* FeMoCo3Pt3 (Pmm2), 2 + 2 superlattice: EAM (force field) isotropic shear modulus μ (Hill approximation) 52.39 GPa, isotropic Young's modulus in the Voigt–Reuss–Hill (VRH) scheme 144.9 GPa
* rutile vanadium dioxide: GGA-PBEsol lattice constant a 4.539 Å, c 2.807 Å, density ρ 4.763 g cm⁻³, mean nearest-neighbour distance 1.907 Å, average distance between V and its 6 nearest neighbours 1.911 Å [experiment: a = 4.556, c = 2.86 Å (cell with a = b), density 4.65 g/cm³ (C4 (rutile type))]
* WSSe, sheet, two layers, parallel, S over a hollow: vdW-DF-cx calculated electronic band gap 1.06 eV
* ordered W0.5Mo0.5Se2 (P-6m2): GFN1-xTB (tight binding) V/N 19.4 Å³ per atom
* EuCd2Sb2 (P-3m1): GGA-PBE density ρ 6.802 g cm⁻³, mean nearest-neighbour distance 2.998 Å, lattice constant a 4.787 Å, c 7.630 Å, average distance between Sb and its 7 nearest neighbours 3.104 Å [experiment: a = 4.703, c = 7.727 Å (trigonal layered, CaAl2Si2 type, single crystal, 300 K, single-crystal X-ray diffraction)]
* chalcopyrite zinc germanium phosphide: GGA-PBE V/N 20.5 Å³ per atom [experiment: volume 20.05 Å³/atom (diffraction)]
* ThAg2 (P6/mmm): r²SCAN lattice constant a 4.872 Å, c 3.339 Å, density ρ 10.84 g cm⁻³, mean nearest-neighbour distance 2.965 Å, average distance between Th and its 14 nearest neighbours 3.280 Å [experiment: a = 4.837, c = 3.354 Å (diffraction)]
* TiNbCu2Al4 (P-4m2): GGA-PBEsol ΔHf -0.19 eV per atom
* tungsten disulfide, 2D sheet, bilayer, parallel stacking, S over S: LAK electron affinity (EA) 3.85 eV
* ZrTi (P-3m1), 2 + 2 superlattice: EAM (force field) V/N 20.6 Å³ per atom
* iridium oxide, 2D sheet, bilayer, parallel stacking, O over O: GGA-PBEsol DOS near EF (about ±0.2 eV) 0.829 states/eV per atom
* La3Pb (Pm-3m): r²SCAN ΔHf -0.50 eV per atom
* ZrSnHf2O8 (Cmmm), 1 + 1 superlattice: GGA-PBE hole effective mass (harmonic mean over directions) 1.882 m_e
* ordered NbMo0.5W0.5SSe3 (Pmm2), 1:1 superlattice: rVV10 ΔHf -0.75 eV per atom
* ZrSnS3Te (P21), 4:4 superlattice: PET-OMAD-S (machine-learned potential) ΔHf -0.62 eV per atom
* zirconium nitride (P63/mmc): RPBE DOS near EF (about ±0.4 eV) 0.277 states/eV per atom
* HfTaCN (R3m): RPBE calculated electronic band gap 0.00 eV
* MoTeSe (P63mc): LDA hole effective mass (harmonic mean over directions) 1.141 m_e
* CoCu (P4/nmm), 2:2 superlattice: GGA-PBEsol total magnetic moment per atom 0.81 μB/atom
* PtTe, sheet, two layers, parallel, Te over Te: rev-vdW-DF2 lattice constant a 3.981 Å, mean nearest-neighbour distance 2.633 Å, thickness excluding van der Waals radii 11.58 Å, center-to-center interlayer distance 7.543 Å
* LiInAu2B4C4 (P-3m1), 1:1 superlattice: rVV10 ΔHf 0.19 eV per atom
* ScGaIn2O6 (P-3m1), 2 + 2 superlattice: GGA-PBEsol ΔHf -2.20 eV per atom
* lead selenide, 2D sheet, 180°-twisted bilayer, Pb-on-Pb stacking: rev-vdW-DF2 (remark: doubtful) electron affinity (EA) 5.91 eV
* CuAu-ordered GaAs0.5Sb0.5 (P-4m2): GGA-PBE ΔHf -0.22 eV per atom
* tantalum disulfide, 2D sheet, 180°-twisted bilayer with S in the hollow position: GGA-PBEsol DOS near EF (about ±0.2 eV) 0.736 states/eV per atom
* sodium metasilicate (Cmc21): LDA V/N 12.3 Å³ per atom [experiment: volume 12.58 Å³/atom (diffraction)]
* ordered In0.5Ga0.5Se, 2D sheet, bilayer, one layer rotated by 180°, Se directly above In: LDA (remark: doubtful) electron affinity (EA) 4.81 eV
* NaLiAl2S4 (P3m1), 1 + 1 superlattice: GGA-PBE hole effective mass (harmonic mean over directions) 1.021 m_e
* AgIn (C2/m): r²SCAN V/N 21.0 Å³ per atom
* ordered Hf0.5Ti0.5VCN (P4/mmm), 2:2 superlattice: PET-OMat-S (machine-learned potential) V/N 10.2 Å³ per atom
* LiAuB2C2 (P-3m1): LDA (remark: doubtful: it includes the strain energy of another functional's geometry) ΔHf 0.08 eV per atom
* Li2InSb (P4/mmm): PBE+D3 V/N 19.8 Å³ per atom